{"compound": "rhombohedral Ge3Si6C", "space_group": "R3m, No. 160", "method": "GFN1-xTB (tight binding)", "D(E) averaged from about 0.2 eV below to about 0.2 eV above EF [states/eV per atom]": 0.089}
{"compound": "Sc5Ag4Zn", "space_group": "P4/mmm", "system": "-4.5% uniaxial strain along [110]", "method": "hybrid DFT (HSE06)", "remark": "doubtful", "strain energy per atom [meV atom⁻¹]": 11.87}
{"compound": "cubic W4PdGaS8", "space_group": "F-43m, No. 216", "method": "HSE12s", "remark": "doubtful: the average over energy may be far from the value at the Fermi level itself, and can even change the other way", "D(E) averaged from about 0.4 eV below to about 0.4 eV above EF [states/eV per atom]": 0.403}
{"compound": "tetragonal Ba2FeTaO6", "space_group": "P4/mmm, No. 123", "system": "+0.8% equibiaxial strain in (001)", "method": "DFT (r2SCAN)", "remark": "not the ground state", "D(E) averaged from about 0.2 eV below to about 0.2 eV above EF [states/eV per atom]": 0.143, "spin polarization near the Fermi level [%]": -69.09, "largest local magnetic moment (spin contribution) [μ_B]": 4.017, "strain energy per atom [meV atom⁻¹]": 1.629, "half-trace of the in-plane stress tensor (compression negative) [GPa]": 2.406}
{"compound": "CeRu2CP", "space_group": "Cmcm", "system": "+2.25% biaxial strain in the (001) plane", "method": "DFT (r2SCAN)", "remark": "doubtful: the average over energy may be far from the value at the Fermi level itself, and can even change the other way", "D(E) averaged from about 0.2 eV below to about 0.2 eV above EF [states/eV per atom]": 1.089}
{"compound": "RbAuS2", "space_group": "Cmcm", "method": "DFT (r2SCAN)", "average volume per atom [Å3/atom]": 34.6}
{"compound": "orthorhombic NbW2Ge2Si4", "space_group": "Fmm2, No. 42", "system": "uniaxially strained by -1.5% along [010]", "method": "DFT (r2SCAN)", "lattice parameter along the a axis [Å]": 4.645, "cell length b [Å]": 7.915, "cell parameter along the c axis [Å]": 13.91, "ρ_calc [g/cm3]": 9.330, "mean NN distance [Å]": 2.614, "d_min(Si–first shell) [Å]": 2.588}
{"compound": "C54 TiGe2", "space_group": "Fddd, No. 70", "method": "HISS+SOC", "average volume per atom [Å3/atom]": 15.4, "experimental value": "volume = 15.97 Å³/atom (diffraction)"}
{"compound": "monoclinic NaTiSe4", "space_group": "P21/c, No. 14", "method": "r2SCAN+D3(BJ)", "calculated min. direct gap [eV]": 1.070}
{"compound": "orthorhombic Y3Co3In", "space_group": "Cmcm, No. 63", "method": "DFT (PBEsol)", "remark": "without LO-TO splitting", "highest optical phonon frequency at Γ [cm^-1]": 274}
{"compound": "tetragonal YPd2Sn2", "space_group": "P4/nmm, No. 129", "method": "DFT (r2SCAN)", "compression modulus [GPa]": 99}
{"compound": "orthorhombic NbRuIrCu", "space_group": "Pmmm, No. 47", "system": "-1.2% equibiaxial strain in (001)", "method": "DFT (r2SCAN)", "D(E) averaged from about 0.2 eV below to about 0.2 eV above EF [states/eV per atom]": 0.897, "⟨vF⟩ [10⁵ m/s]": 2.852, "strain energy per atom [meV atom⁻¹]": 4.708, "half-trace of the in-plane stress tensor (compression negative) [GPa]": -4.438}
{"compound": "tetragonal CoPt3", "space_group": "P4/nmm, No. 129", "method": "PET-OMat-S (machine-learned potential)", "remark": "without LO-TO splitting", "highest optical phonon frequency at Γ [cm^-1]": 227}
{"compound": "tetragonal TiMnCo4Si2", "space_group": "P4/nmm, No. 129", "method": "SevenNet-0 (machine-learned potential)", "ΔEf [eV per atom]": -0.58}
{"compound": "rhombohedral Li6UO6", "space_group": "R-3, No. 148", "method": "B1WC", "calculated min. direct gap [eV]": 3.974}
{"compound": "monoclinic ordered Al0.25In0.75Se", "space_group": "Cm, No. 8", "system": "ordered P1 structure with 0% unlike-atom pairs", "method": "PET-MAD-S 1.6+D3(BJ) (machine-learned potential)", "average volume per atom [Å3/atom]": 28.2}
{"compound": "orthorhombic NbCrMo4", "space_group": "Cmmm, No. 65", "method": "SevenNet-0 (machine-learned potential)", "polycrystalline shear modulus in the Voigt-Reuss-Hill approximation [GPa]": 33.21, "VRH Young's modulus [GPa]": 94.65, "Poisson's ratio from the Hill-averaged bulk and shear moduli": 0.425, "longitudinal sound velocity vl (polycrystalline) [km s⁻¹]": 5.230, "polycrystalline transverse sound velocity [km s⁻¹]": 1.891, "Debye temperature derived from elastic moduli [K]": 255.1}
{"compound": "monoclinic Pd5Ag", "space_group": "C2/m, No. 12", "system": "+2% biaxial strain parallel to (001), zero out-of-plane strain", "method": "PET-OMat-S (machine-learned potential)", "strain energy per atom [meV atom⁻¹]": 12.54, "half-trace of the in-plane stress tensor (compression negative) [GPa]": 5.902}
{"compound": "In4AlNSb4", "space_group": "R3m", "method": "r2SCAN+SOC", "remark": "doubtful: it includes the strain energy of another functional's geometry", "ΔEf [eV per atom]": 0.09}
{"compound": "rhombohedral C6H18B3Cl6N3Ge3", "space_group": "R3c, No. 161", "method": "r2SCAN+D3(BJ)", "ΔEf [eV per atom]": -0.55}
{"compound": "tetragonal Ge3C2", "space_group": "I-4m2, No. 119", "system": "P = 2 GPa", "method": "MS-B86bl", "D(E) averaged from about 0.2 eV below to about 0.2 eV above EF [states/eV per atom]": 0.290}
{"compound": "tetragonal NbRu2RhAl2", "space_group": "P4mm, No. 99", "method": "SG4", "average volume per atom [Å3/atom]": 14.0}
{"compound": "triclinic InAl2B2As5", "space_group": "P1, No. 1", "system": "ordered P1 structure with 63% unlike-atom pairs", "method": "DFT (PBEsol)", "average volume per atom [Å3/atom]": 19.6}
{"compound": "monoclinic Ti2WAl2", "space_group": "C2/m, No. 12", "system": "+2.4% biaxial strain parallel to (001), zero out-of-plane strain", "method": "HSEsol", "calculated E_gap [eV]": 0.00}